DFT results

Compound  Space group  System  Method  Remark  Result  experiment
Na2CoF2Cl2  C2/m  spins 90° spiral  DFT-HSE06  doubtful  calculated band gap 4.65 eV  -
AgAl2Cu2Ir  Fmm2, orthorhombic  at the lattice parameters of RuIrCu2Al2  DFT-r2SCAN  -  density of states within about 0.2 eV of the Fermi level 0.304 states/eV per atom  -
CoPt3  Pm-3m, cubic  -0.5% [001] uniaxial strain  LDA (VWN)  -  net magnetic moment 0.68 μB/atom  unstrained Co0.25Pt0.75 (Pm-3m): saturation moment per atom 0.7 μB
NbO6Pb2Sc  P4/mmm, tetragonal  -  DFT-PBEsol  doubtful  hole mass (harmonic mean over directions) 0.453 m_e  -
Cd6SSeTe4  Cm, monoclinic  -  DFT-r2SCAN  -  volume 33.0 Å³/atom  -
PdSc2Si2  C2/m, monoclinic  -1.2% [001] uniaxial strain  DFT-HSE06  doubtful: the average over energy may be far from the value at the Fermi level itself, and can even change the other way  density of states within about 0.2 eV of the Fermi level 0.521 states/eV per atom  -
CCr2Mo  Cmcm, orthorhombic  +1.5% [100] uniaxial strain  PET-OMat-S (machine-learned potential)  -  energy relative to the unstrained cell 1.925 meV/atom; uniaxial stress, positive in tension 3.892 GPa  -
Mn4PbSc4Si3  I4mm, tetragonal  AFM, alternating (101) planes  DFT-PBEsol  -  net magnetic moment 0.00 μB/atom  -
Bi2O10Te3  C2/c, monoclinic  under biaxial strain of -1.5% in the (001) plane  revTPSS  -  calculated smallest direct gap 2.819 eV  -
Al6SSe3Te2  P3m1, trigonal  under biaxial strain of +2% in the (0001) plane  rev-vdW-DF2  -  calculated band gap 0.86 eV  -
Li4O5U  I4/m, tetragonal  -  SOGGA11  doubtful  hole mass (harmonic mean over directions) 1.856 m_e  -
Al2Co2CuTi  Amm2, orthorhombic  -  DFT-r2SCAN  -  formation energy -0.39 eV/atom  -
CrCu3  I4/mmm, tetragonal  -  mBEEF  -  volume 12.3 Å³/atom  -
C3Lu2Mo2  C2/m, monoclinic  under biaxial strain of -1.5% in the (001) plane  SCAN  -  density of states within about 0.2 eV of the Fermi level 0.287 states/eV per atom  -
Ca2GaPt2Sn3  Cm, monoclinic  at 0.5 GPa  DFT-r2SCAN  -  longest distance from Ca to its first shell of neighbours 3.840 Å; change in volume -0.751 %  -
AgCo9Cu2  P-1, triclinic  under biaxial strain of -0.5% in the (001) plane  DFT-HSE06  -  calculated band gap 0.00 eV  -
B4N2PSb  Cm, monoclinic  under biaxial strain of -2% in the (100) plane  DFT-HSE06  -  density of states within about 0.2 eV of the Fermi level 0.074 states/eV per atom  -
Al2Ga3In2Sb7  R3m, rhombohedral  -  DFT-r2SCAN  -  volume 30.9 Å³/atom  -
MgN5Zr4  I4/m, tetragonal  -  PET-OMat-S (machine-learned potential)  -  volume 11.8 Å³/atom  -
Cd3PbS4  Pm, monoclinic  -  DFT (LDA)  -  calculated band gap 0.67 eV  -
ordered SrZr0.5Hf0.5O3  P2_1/c, monoclinic  -  DFT-r2SCAN  -  mean electron effective mass 0.68 m_e  -
Ag2Ni  P-3m1  -  PET-OMat-S (machine-learned potential)  -  elastic constant C44 30.24 GPa; Poisson's ratio (Hill average) 0.354; longitudinal speed of sound in a polycrystal 4.043 km/s; transverse speed of sound in a polycrystal 1.923 km/s; elastic Debye temperature 259.0 K  -
Al3MnNi2  P4/mmm, tetragonal  -  DFT-PBEsol  not the ground state  formation energy -0.54 eV/atom  -
ordered Sc0.5In0.25Ga0.25N  Imm2, orthorhombic  -  DFT-HSE06  -  calculated band gap 2.74 eV  -